Simulation summary

Q: What does PET-MAD-S 1.6 (machine-learned potential) give for BaHgGa2Al in I-4m2 (on the lattice of BaZnGa2Al) (remark: without LO-TO splitting)?
A: The highest optical phonon frequency at Γ is 245 cm^-1.

Q: What does r²SCAN give for Ti3Co2Cu in P4/mmm (+3% biaxial strain in the (001) plane, other dimensions held) (remark: doubtful; without LO-TO splitting)?
A: The highest optical phonon frequency at Γ is 271 cm^-1.

Task: estimate the SevenNet-l3i5 (machine-learned potential) result for Co2AgAl in P3m1 (+1% uniaxial strain along [1-100]) (remark: without LO-TO splitting).
Answer: highest optical phonon frequency at Γ 307 cm^-1

Task: estimate the HSE06+D3(BJ) result for 1T-TaS2 (+1.2% biaxial strain in the (0001) plane) (remark: without LO-TO splitting).
Answer: highest optical phonon frequency at Γ 397 cm^-1
As measured, unstrained TaS2 (2H, P63/mmc) has a highest zone-centre phonon of 404 cm⁻¹ (single crystal, 300 K, Raman spectroscopy).

Task: estimate the GGA-PBEsol result for InGa3P3Bi in R3m (remark: without LO-TO splitting).
Answer: highest optical phonon frequency at Γ 352 cm^-1

Q: What does AM05 give for In4P3Bi in P-43m (remark: without LO-TO splitting)?
A: The highest optical phonon frequency at Γ is 284 cm^-1.

Task: estimate the HSE12 result for NaAlSiSe4 in I-4 (remark: without LO-TO splitting).
Answer: highest optical phonon frequency at Γ 434 cm^-1

Q: What does AM05 give for ZnRh2Ga in Fm-3m (remark: without LO-TO splitting)?
A: The highest optical phonon frequency at Γ is 227 cm^-1.

Task: estimate the PET-OMAD-S (machine-learned potential) result for ZnHgSeTe in P3m1 (-1.5% biaxial strain in the (001) plane) (remark: without LO-TO splitting).
Answer: highest optical phonon frequency at Γ 216 cm^-1

Q: What does MACE-MPA-0 (machine-learned potential) give for pyrite-type MgO2 (remark: without LO-TO splitting)?
A: The highest optical phonon frequency at Γ is 764 cm^-1.

Task: estimate the HSE06+D3(BJ) result for InGa3Te2Se2 in R3m (+1% biaxial strain in the (0001) plane, other dimensions held) (remark: without LO-TO splitting).
Answer: highest optical phonon frequency at Γ 296 cm^-1

Task: estimate the GGA-PBEsol result for SrCu2Ga3 in P6/mmm (remark: without LO-TO splitting).
Answer: highest optical phonon frequency at Γ 228 cm^-1